Calculated properties

1. cubic PTO in Pm-3m: MACE-MPA-0+D3(BJ) (machine-learned potential) volume 12 Å³/atom [experimental value: PbTiO3 (P4mm): volume 12.68 Å³/atom (298 K, diffraction)]
2. hexagonal ordered Sn0.5Si0.5O2 in P-6m2: r²SCAN volume 22 Å³/atom
3. hexagonal SbTaP2I2 in P-6m2: PBE+D3(BJ) volume 27 Å³/atom
4. rhombohedral LiScS2 in R-3m: PET-OMAD-S+D3(BJ) (machine-learned potential) volume 16 Å³/atom
5. C14 Be2Fe in P63/mmc: PBEsol volume 8 Å³/atom [experimental value: volume 8.84 Å³/atom (diffraction)]
6. monoclinic ordered PtPdGe0.5Si0.5 in Cm: SevenNet-l3i5 (machine-learned potential) (remark: doubtful) volume 16 Å³/atom
7. hexagonal CaGa2P2 in P63/mmc, (0001)-plane biaxial strain: +2.4%: PBE+D3 volume 22 Å³/atom
8. orthorhombic SnZr3O8 in Amm2: rev-vdW-DF2 volume 12 Å³/atom
9. tetragonal CrMoO6 in P4mm: r²SCAN volume 14 Å³/atom
10. trigonal ordered Hf0.75Zr0.25SSe in P3m1: PET-OMat-S+D3(BJ) (machine-learned potential) volume 23 Å³/atom
11. Ba6MnCo3O12 in C2: PBE+U volume 15 Å³/atom
12. 10H-SiC in P3m1: PBEsol volume 10 Å³/atom [experimental value: volume 10.34 Å³/atom (diffraction)]
13. rhombohedral ordered Cd0.5Zn0.5Te in R3m, (0001)-plane biaxial strain: -3.6%: PBE volume 31 Å³/atom
14. tetragonal Sr3Ti2ZrO9 in P4/mmm, at 8 gigapascals: PBE volume 12 Å³/atom
15. beta-magnesium chloride in P-3m1: PBE+D3(BJ) volume 22 Å³/atom [experimental value: volume 22.68 Å³/atom (diffraction)]
16. cubic lithium iodide in Fm-3m: PBEsol volume 26 Å³/atom [experimental value: volume 27.00 Å³/atom (diffraction)]